First-principles data

Within r²SCAN, YOs2B2 [I4/mmm] is found to have a volume per atom of 15.1 Å^3/atom. The (0001) face of Co-Ga-Al compound CoGa₂Al₆ [P-62m, no. 189] (spin-unpolarized) was studied in r²SCAN, where its work function φ equals 4.23 eV. In the lab, LaBO3 (Pnma) shows a volume of 12.52 Å³/atom (diffraction). LaBO3 [C2/c] was studied in r2SCAN+rVV10, where its volume per atom equals 12.5 Å^3/atom. La3GaTe2 [Fddd] was studied in r2SCAN+rVV10, where its volume per atom equals 33.2 Å^3/atom. The (1 5 1) face of Mn-Ga-Al compound Mn₃Ga₂Al [Cmmm, no. 65] was studied in r²SCAN, where its surface formation energy equals 1.45 J m-2. Within r2SCAN+rVV10, the (001) surface of Sc11Te12Se6 [C2/m] is found to have a work function φ of 6.63 eV. The (010) surface of Li2Mo3Se4 [P1] was studied in r²SCAN (remark: may be polar), where its surface formation energy equals 0.50 J m-2. Ge₂Ru₃O₁₀ [P2₁/c, no. 14] was studied in r²SCAN, where its shear modulus μ equals 61 GPa and its Young's modulus E equals 157 GPa. Within r2SCAN+rVV10, ZrMo₃Te₆I₂ [P6₃/mmc, no. 194] is found to have a bulk modulus of 36 GPa. The (0 0 1) face of Sc-Au-Ga compound ScAu₂Ga [P4/mmm, no. 123] (slab: large) was studied in BEEF-vdW, on RPBE's structures, where its adsorption energy ΔE_H calculated with the BEEF-vdW functional equals -0.08 eV, its adsorption energy ΔE_S calculated with the BEEF-vdW functional equals -1.07 eV and its hydrogen adsorption energy minus sulfur adsorption energy with the BEEF-vdW functional equals 0.99 eV. Within HSEsol, Mg3Sc2GeS4 [Cm] is found to have a calculated band gap Eg of 1.02 eV. The (1 0 0) face of Sc₂WB₃ (scandium tungsten boride) [Cmcm, no. 63] was studied in r²SCAN, where its work function φ equals 3.61 eV. Within r²SCAN, GaAlSe₃ (gallium aluminum selenide) [Cm, no. 8] is found to have a magnetic moment per atom of 0.00 μB per atom. Within r²SCAN, CoAl₃O₆ (cobalt aluminum oxide) [Cm, no. 8] is found to have a calculated band gap Eg of 1.93 eV. BiCuSc₂Mo₆O₂₄(0 0 1) surface [P2₁, no. 4] (on: anion) was studied in r²SCAN, where its energy of adsorption Ead of H bound to an anion equals -2.06 eV. Within HSE06, BeSiB₂N₄ [Pc, no. 7] is found to have a volume per atom of 7.0 Å^3/atom. CsRbMo₃Tc₃Sb₃Se₃ [P2₁/m, no. 11] was studied in r2SCAN+rVV10, where its enthalpy of formation equals -0.50 eV per atom. Within r²SCAN, BaPa₂O₆ (barium protactinium oxide) [C2/m, no. 12] is found to have a density of 8.75 g/cm^3, an energy above the convex hull of competing phases of -24 meV atom⁻¹ and a cohesion energy of 7.33 eV per atom. Within a learned potential, on slabs that it relaxed and DFT didn't, InSnTe₃ (indium tin telluride) [P2₁/m, no. 11] is found to have a ⟨γ⟩_Wulff (MLIP-relaxed slabs, not DFT-relaxed) of 0.31 J m-2, a surface area share of the dominant form in the equilibrium morphology (slabs relaxed by ML potential, not DFT) of 45 %, a flatness of the equilibrium crystal shape from slabs relaxed with a machine-learning potential rather than DFT of 2.14, an elongation of the Wulff construction from slabs optimized with a machine learning interatomic potential but not with DFT of 1.04 and a Wulff shape sphericity (MLIP-relaxed slabs, no DFT relaxation) of 0.81. Within r2SCAN+rVV10, LiCuAl₂Se₄ (lithium copper aluminum selenide) [I-4, no. 82] is found to have a magnetic moment per atom of 0.00 μB per atom. In the lab, SiTe2 (CdI2 type, P-3m1) shows a density of 4.39 g/cm³ (pycnometry). SiTe2 [P42/nmc] was studied in HSE06+D3, where its calculated smallest valence-to-conduction band separation at the same k-point equals 0.77 eV and its density equals 5.28 g/cm^3. A Hᵢ center in NiHfS₂ (nickel hafnium sulfide) [P3m1, no. 156] was studied in a hydrogen-like model (on r2SCAN's band mass) (remark: a hydrogen-like estimate), where its acceptor transition level relative to the valence band maximum equals 0.01 eV and its trap depth of the deepest defect level, relative to the nearest band edge equals 0.01 eV. Ta28AgTe4Se4 [Cmmm] was studied in r2SCAN+rVV10, where its density equals 13.39 g/cm^3, its energy above the convex hull of competing phases equals 41 meV atom⁻¹, its cohesion energy equals 7.18 eV per atom and its density of states at the Fermi level equals 0.69 per eV per atom. ordered K₀.₅Na₀.₅AlTeS [C2/c, no. 15] was studied in r2SCAN+rVV10, where its bulk modulus equals 21 GPa. Y₃MoO₆ (yttrium molybdenum oxide) [R-3, no. 148] was studied in r2SCAN+U, where its enthalpy of formation equals -3.47 eV per atom. Within r2SCAN+rVV10, Ga₃AsO₆ [R3m, no. 160] is found to have an enthalpy of formation of -1.76 eV per atom. Within r²SCAN, GeSiS₃ [P2₁/c, no. 14] is found to have a r2SCAN electronic dielectric constant of 5.14. Within r²SCAN, aluminate sodalite Sr₄Al₆WO₁₆ [I-43m, no. 217] is found to have an enthalpy of formation of -3.21 eV per atom. Within r2SCAN+rVV10, CuAu-I ordered In₀.₅Ga₀.₅As(1 1 2) surface [P-4m2, no. 115] is found to have an IP of 5.13 eV. Lu6PdGe2Si8 [Pmm2] was studied in r²SCAN, where its bulk modulus equals 100 GPa. Within r²SCAN, ScTaGe [Pnma] is found to have a bulk modulus of 128 GPa. Within r²SCAN, Zn₅I₂O₁₂ [R3, no. 146] is found to have an enthalpy of formation of -0.98 eV per atom.